* Pt2Pd2Zn (Immm): r2SCAN meta-GGA lattice parameter along the a axis 2.778 Å, b-axis lattice constant 3.856 Å, lattice constant c 13.78 Å, density ρ 15.04 g/cm3, average nearest-neighbor distance 2.708 Å
* pyrite-type GeN2 (Pa-3), at 20 GPa: r2SCAN meta-GGA lattice parameter along the a axis 4.581 Å, density ρ 6.952 g/cm3, average nearest-neighbor distance 1.614 Å, shortest Ge–neighbor distance in the first coordination shell 1.965 Å, distance from germanium to the furthest atom in its first coordination sphere 1.965 Å, relative change in volume ΔV/V_0 -6.086 % [experiment: GeN2 (Pa-3) at ambient pressure: a = 4.67 Å]
* ScHfMo4 (F-43m), pressurized to 10 GPa: r2SCAN meta-GGA lattice parameter along the a axis 7.433 Å, density ρ 9.821 g/cm3, average nearest-neighbor distance 2.777 Å, shortest Sc–neighbor distance in the first coordination shell 3.081 Å, distance from scandium to the furthest atom in its first coordination sphere 3.219 Å, relative change in volume ΔV/V_0 -4.756 %
* ordered AgInSe0.5S1.5 (C2), (001)-plane biaxial strain: +1.5%: HSE06 hybrid DFT lattice parameter along the a axis 13.11 Å, b-axis lattice constant 6.034 Å, lattice constant c 5.902 Å, density ρ 4.968 g/cm3, average nearest-neighbor distance 2.525 Å, shortest S–neighbor distance in the first coordination shell 2.490 Å
* ZrSiC2 (P3m1), at 5 GPa: r2SCAN meta-GGA lattice parameter along the a axis 3.345 Å, lattice constant c 5.360 Å, density ρ 4.581 g/cm3, average nearest-neighbor distance 1.938 Å, shortest Si–neighbor distance in the first coordination shell 1.838 Å, distance from silicon to the furthest atom in its first coordination sphere 1.994 Å
* Ba2Sc2AsP (Imma): r2SCAN meta-GGA lattice parameter along the a axis 6.093 Å, b-axis lattice constant 6.096 Å, lattice constant c 21.40 Å, density ρ 3.932 g/cm3, average nearest-neighbor distance 2.934 Å
* α-beryllium sulfate: DFT (PBEsol) lattice parameter along the a axis 4.528 Å, lattice constant c 6.931 Å, density ρ 2.456 g/cm3, average nearest-neighbor distance 1.505 Å, shortest O–neighbor distance in the first coordination shell 1.481 Å, distance from oxygen to the furthest atom in its first coordination sphere 1.623 Å [experiment: a = 4.493, c = 6.894 Å (tetragonal), density = 2.4 g/cm³ (298 K)]
* Mo2WSe6 (Cm), pressurized to 0.5 GPa: HSE06+D3 lattice parameter along the a axis 5.648 Å, b-axis lattice constant 9.782 Å, lattice constant c 6.740 Å, density ρ 7.890 g/cm3, average nearest-neighbor distance 2.506 Å, shortest Se–neighbor distance in the first coordination shell 2.506 Å